Formula  Space group  Theory  Cell volume per atom [Å³ per atom]  lab value
orthorhombic Ge1 Ni2 Y2  Immm, No. 71  r2SCAN  18.1  -
cubic RbCaF3  -  r2SCAN  17.6  volume 17.56 Å³/atom (diffraction)
orthorhombic Ba1 Sb4 Sr2  Cmmm, No. 65  r2SCAN  36.5  -
orthorhombic Rb1 Se3 Ta1  Cmc2_1, No. 36  r2SCAN+rVV10  28.4  -
orthorhombic As1 La1 Te1  Pnma, No. 62  r2SCAN  28.9  volume 28.05 Å³/atom (153 K, diffraction)
LiGaO2  I-42d  HSE06  10.8  LiGaO2 (Pna21): volume 10.75 Å³/atom (diffraction)
cubic Cr4 Mn1 S8 Zn1  F-43m, No. 216  r2SCAN  18.1  -
orthorhombic Ca2 Fe1 Ga1 O5  Ima2, No. 46  r2SCAN  12.3  Ca2 Fe1 Ga1 O5 (Pnma): volume 12.31 Å³/atom (diffraction)